DFT results

- NbMoS4 (P-6m2), Ti substituting for Nb, 1 in 4: PBE+D3(BJ) N(E) within ~0.4 eV of EF 0.352 states/eV per atom, spin polarization ratio near the Fermi energy 2.18 %, cell spin magnetic moment 0.634 Bohr magnetons, largest local magnetic moment (spin contribution) 0.152 Bohr magnetons
- Mo2NbS8W (Pmm2): r²SCAN (remark: doubtful) N(E) within ~0.4 eV of EF 0.229 states/eV per atom
- CuNiSn8 (C222): GGA-PBE N(E) within ~0.4 eV of EF 0.410 states/eV per atom
- Si4TaTi2V (Pmm2), neutral Si-on-Ti antisite defect (Si_Ti) (next to 8 Si and 4 V), 32-atom cell: GGA-PBE N(E) within ~0.4 eV of EF 0.592 states/eV per atom
- La2AuCuAl6 (P4mm): r²SCAN N(E) within ~0.4 eV of EF 0.260 states/eV per atom
- SiC (I4/mmm), under +2% of biaxial strain in the (001) plane: MS2 (remark: doubtful) N(E) within ~0.4 eV of EF 0.113 states/eV per atom
- TaSnS4, sheet: r²SCAN N(E) within ~0.4 eV of EF 0.324 states/eV per atom
- C4Ta3Zr (Pm-3m): r²SCAN+D3(BJ)-ATM N(E) within ~0.4 eV of EF 0.284 states/eV per atom, polycrystalline shear modulus in the Voigt-Reuss-Hill approximation 232.1 GPa, polycrystalline Young's modulus (Hill) 559.6 GPa, ΔE_mix vs. Fm-3m ZrC and Fm-3m TaC -3.783 meV atom⁻¹, Poisson's ratio (Voigt–Reuss–Hill average) 0.205, isotropic aggregate VP 7.116 km s⁻¹
- AsCoCuGa (Pmn2_1), Hg incorporated on the Ga sublattice (Hg_Ga), 1 in 8: GGA-PBEsol N(E) within ~0.4 eV of EF 0.451 states/eV per atom
- GePd2Pt2Si3 (Pm): r²SCAN (remark: doubtful: the average over energy may be far from the value at the Fermi level itself, and can even change the other way) N(E) within ~0.4 eV of EF 0.252 states/eV per atom
- delafossite CoO2Pd, Fe incorporated on the Co sublattice (Fe_Co), 1 in 7: LDA N(E) within ~0.4 eV of EF 0.507 states/eV per atom, spin polarization ratio near the Fermi energy -19.22 %, cell spin magnetic moment 0.679 Bohr magnetons, largest local magnetic moment (spin contribution) 0.965 Bohr magnetons
- bcc Co: WC N(E) within ~0.4 eV of EF 1.465 states/eV per atom, spin polarization ratio near the Fermi energy -78.80 %, largest local magnetic moment (spin contribution) 1.800 Bohr magnetons; vs measured: Co (Im-3m): ordered moment = 1.7 μB (film, for Co)
- HfN3Zr2 (P-3m1): r²SCAN N(E) within ~0.4 eV of EF 0.293 states/eV per atom
- Co6FePt7 (P4/mmm), Pb incorporated on the Pt sublattice (Pb_Pt) (site 3 of 4), 14.3% Pb: AM05 N(E) within ~0.4 eV of EF 1.274 states/eV per atom, spin polarization ratio near the Fermi energy -65.40 %, cell spin magnetic moment 16.75 Bohr magnetons, largest local magnetic moment (spin contribution) 3.005 Bohr magnetons
- N3NbTa2 (P-62c), Hf incorporated on the Ta sublattice (Hf_Ta) (6-fold site), 1 in 12: GGA-PBEsol N(E) within ~0.4 eV of EF 0.098 states/eV per atom
- L10 CuNi (P4/mmm), Pd incorporated on the Ni sublattice (Pd_Ni), 1 in 16: GGA-PBEsol (remark: doubtful) N(E) within ~0.4 eV of EF 1.105 states/eV per atom
- CGe3 (P3m1), In incorporated on the Ge sublattice (In_Ge) (next to 4 Ge), 1 in 27: LDA N(E) within ~0.4 eV of EF 0.231 states/eV per atom
- HfN4Ti3 (R-3m), W incorporated on the Ti sublattice (W_Ti) (site 2 of 2), 1 in 12: LDA N(E) within ~0.4 eV of EF 0.395 states/eV per atom
- CoAl3 (P4/mmm), neutral Al vacancy (13-fold site), 32-atom cell: LDA N(E) within ~0.4 eV of EF 0.477 states/eV per atom
- WMoO4 (Cmmm): revPBE N(E) within ~0.4 eV of EF 0.335 states/eV per atom
- O6ReW (P4/mmm), Cl incorporated on the O sublattice (Cl_O) (next to 2 W), 16.7% Cl: r²SCAN N(E) within ~0.4 eV of EF 0.401 states/eV per atom
- GaIn2Te3 (P-3m1): r²SCAN N(E) within ~0.4 eV of EF 0.416 states/eV per atom
- NbRu6Ta (C2/m): r²SCAN+SOC N(E) within ~0.4 eV of EF 0.996 states/eV per atom
- B2CTe (R3m), As incorporated on the Te sublattice (As_Te), 14.3% As: GGA-PBE N(E) within ~0.4 eV of EF 0.177 states/eV per atom
- AuGa8Sb (C2), neutral Ga vacancy defect (v_Ga) (3-fold site), 30-atom cell: revPBE N(E) within ~0.4 eV of EF 0.397 states/eV per atom
- Si3GeC2 (Cm): GFN1-xTB (tight binding) (remark: doubtful: it relaxed to a cell whose proportions differ from the given one's by over 8%) N(E) within ~0.4 eV of EF 0.105 states/eV per atom, ΔE_mix vs. Imm2 SiGe and Imm2 SiC 115.9 meV atom⁻¹
- gupeiite (Fe3Si), As incorporated on the Si sublattice (As_Si), 1 in 8: GGA-PBEsol N(E) within ~0.4 eV of EF 0.816 states/eV per atom, spin polarization ratio near the Fermi energy 14.03 %, cell spin magnetic moment 38.14 Bohr magnetons, largest local magnetic moment (spin contribution) 2.486 Bohr magnetons
- rock-salt HfN (Fm-3m): optB86b-vdW N(E) within ~0.4 eV of EF 0.298 states/eV per atom
- Cu2Sb (P4/nmm), Ag substituting for Cu (12-fold site), under -1.5% of biaxial strain in the (001) plane, 1 in 16: vdW-DF-cx N(E) within ~0.4 eV of EF 0.297 states/eV per atom
- Hf3TaSe7Te (P3m1), neutral Se vacancy (site 5 of 7), 36-atom cell: rVV10 N(E) within ~0.4 eV of EF 0.426 states/eV per atom
- Pt3S2Se4 (C2/m), neutral Pt-on-S antisite defect (Pt_S), 27-atom cell: GFN1-xTB (tight binding) N(E) within ~0.4 eV of EF 0.293 states/eV per atom
- C15 Mo2Zr, neutral Zr vacancy defect (v_Zr), 24-atom cell: GGA-PBE N(E) within ~0.4 eV of EF 0.861 states/eV per atom